Zr2V2B3 [C2/m]; DFT (LDA); electronic DOS in a window of about ±0.2 eV centered on the Fermi energy: 0.685 states/eV per atom
C15 NpIr2; HSE12s; computed electronic band gap: 0.0 eV; vs observed: band gap 0 eV (a metal, no gap)